compound & space group & theory & remark & result & measured \\
\hline
Al5Ta6W4 & Cmmm, no. 65 & DFT (PBE) & - & volume per atom 16.4 Å³/atom & - \\
Al3Cr2H5O10 & Cm, no. 8 & DFT (PBE) & - & calculated band gap E_g 2.43 eV & - \\
K4P2Zn & R-3m, no. 166 & r2SCAN meta-GGA & - & volume per atom 33.9 Å³/atom & volume = 34.53 Å³/atom (diffraction) \\
SeOBr2 & P21 & r²SCAN+D4 & - & lattice energy U_L 64.7 kJ/mol; non-dispersion-corrected lattice energy 37.1 kJ/mol & - \\
AcPd2 & I41/amd, no. 141 & r2SCAN meta-GGA & - & ρ_calc 9.93 g/cm^3; energy above the convex hull of competing phases 50 meV atom⁻¹; cohesive energy 4.69 eV per atom; Fermi-level density of states 0.53 per eV per atom & - \\
KMoO3 & Pm-3m & r²SCAN+U & the magnetic order is undecided & max. atomic moment 0.51 Bohr magnetons; volume magnetization μ_0M 0.00 T; abs(P(E_F)) 0.0 %; magnetic energy difference ΔE = E_other − E_FM (lowest-energy other order) -3 meV per magnetic atom & - \\
PbGeTeS & R3m & DFT (PBE) & - & ΔH_f -0.28 eV per atom & - \\
Na5Mn4O10 & P1 & r²SCAN+U & - & max. atomic moment 3.25 Bohr magnetons; volume magnetization μ_0M 0.00 T; magnetic energy difference ΔE = E_other − E_FM (lowest-energy other order) -1.8 meV per magnetic atom & - \\
RbBaLaWO6 & F-43m & r2SCAN meta-GGA & - & volume per atom 16.0 Å³/atom & - \\
LuMo2O8Tl & P-3m1, no. 164 & r2SCAN meta-GGA & - & ΔH_f -2.41 eV per atom & - \\
Cu2Mn2OSe2 & I4/mmm, no. 139 & r2SCAN meta-GGA & - & max. atomic moment 3.83 Bohr magnetons; volume magnetization μ_0M 0.00 T; magnetic energy difference ΔE = E_other − E_FM (lowest-energy other order) -200.3 meV per magnetic atom & - \\
Cs3H6NaRu & R-3m, no. 166 & r2SCAN meta-GGA & - & H s component of N(E_F) 0.000 per eV per atom of any kind & - \\
F8Mn3Zn & C222, no. 21 & r²SCAN+U+rVV10 & - & ρ_calc 3.75 g/cm^3; energy above the convex hull of competing phases 56 meV atom⁻¹ & - \\
Sr2CuO2Br2 & I4/mmm & r²SCAN+rVV10 & - & calculated lowest direct bandgap 1.15 eV & - \\
PbBiO2I & Cmcm & r²SCAN+rVV10 & - & ρ_calc 8.59 g/cm^3; energy above the convex hull of competing phases -64 meV atom⁻¹; cohesive energy 3.83 eV per atom & - \\
O2Rb2 & Pnma, no. 62 & r2SCAN meta-GGA & - & ΔH_f -1.09 eV per atom & O2Rb2 (Immm): formation enthalpy = -472 kJ/mol (298 K) \\